NaAg3S2 [Fd-3m, cubic] / DFT-LDA / a-axis length 12.03 Å / mass density 6.272 g/cm^3 / ⟨dNN⟩ 2.493 Å; vs measured: a = 12.358 Å (diffraction)
TiSi2GeO8 [P-1, triclinic], under 16 GPa / DFT (r2SCAN) / a-axis length 4.277 Å / lattice parameter b 5.044 Å / unit-cell parameter c 5.054 Å / mass density 5.042 g/cm^3 / ⟨dNN⟩ 1.770 Å / d_min(Si–first shell) 1.729 Å